DFT results

compound, symmetry, method, V/N [Å³/atom], experiment
rhombohedral InPd3Ca2, R-3m, r²SCAN, 20.3, -
monoclinic Ga2Ni4LaCa2, C2/m, r²SCAN, 18.7, -
monoclinic Li6NdB3O9, P2_1/c, r²SCAN, 10.3, -
monoclinic Zn4Mg7Ba3, C2/m, r²SCAN, 27.0, -
triclinic ReAg2RbCl8, P-1, r2SCAN+rVV10, 25.1, -
tetragonal ZnFe2Y5, I4/mcm, r²SCAN, 25.1, -
K2ReF6, P-3m1, r²SCAN, 14.9, volume 15.34 Å³/atom (diffraction)
rhombohedral CrCaF6, R-3, r2SCAN+U, 14.3, volume 14.54 Å³/atom (diffraction)
skutterudite Os4PrSb12, -, r²SCAN, 24.2, -
hexagonal Ni3Mn2La, P6/mmm, r²SCAN, 15.6, -
monoclinic Al2In2Y3, C2/m, r²SCAN, 25.1, -
orthorhombic Al4Ag5Ba2Ge, Amm2, r²SCAN, 22.2, -